Compound; Space group; System; Theory; Remark; Result; expt.
Sr2NbO4; No. 139; +1% uniaxial strain along [110]; HSEsol; -; calculated energy band gap 0.00 eV; -
Pb2CdSe3; No. 164; -; DFT-LDA; -; me* 0.21 m_e; -
FrTl2NbS4; No. 121; +1.6% uniaxial strain along [110], other dimensions held; r²SCAN; without LO-TO splitting; highest phonon wavenumber at q = 0 (without LO–TO splitting) 416 cm⁻¹; -
RuCoPbO6; No. 149; -; MACE-MPA-0 (machine-learned potential); -; "elastic stiffness c44 27.84 GPa; isotropic Poisson ratio (VRH) 0.300; polycrystalline longitudinal sound velocity 4.160 km/s; S-wave velocity of the polycrystalline material 2.222 km/s; θD from the mean sound velocity 316.1 K"; -
SrCO3; No. 160; -; GGA-PBEsol; -; atomic volume 12.7 Å³ per atom; SrCO3 (Pnma): volume 12.76 Å³/atom (diffraction)
SrW2O6; No. 12; -1.5% biaxial strain in the (001) plane; r²SCAN; -; "energy difference ΔE with respect to the unstrained lattice 5.988 meV per atom; mean in-plane normal stress in the tension-positive convention -4.615 GPa"; -
Sn2SiN4; P21/m; -; r²SCAN; doubtful: two programs disagree under PBEsol; formation energy per atom -0.20 eV/atom; -
YAgNiGe2; No. 119; -; PET-OMat-S (machine-learned potential); -; bulk modulus B 102 GPa; -
AlInSbBi; No. 25; -0.8% biaxial strain in the (010) plane; vdW-DF2; without LO-TO splitting; highest phonon wavenumber at q = 0 (without LO–TO splitting) 263 cm⁻¹; -
Ti2MoSi6; No. 21; -; r²SCAN; -; "DOS near EF (about ±0.2 eV) 0.268 states/eV per atom; modulus of rigidity (Hill average) 146.4 GPa; Hill Young's modulus EH 342.2 GPa; isotropic Poisson ratio (VRH) 0.169; polycrystalline longitudinal sound velocity 8.710 km/s; S-wave velocity of the polycrystalline material 5.499 km/s"; -
Rb2AuI; No. 123; -; HSE12s; -; calculated direct band gap 2.719 eV; -
Cd2AlPO2; No. 36; -; HSE; -; calculated energy band gap 1.48 eV; -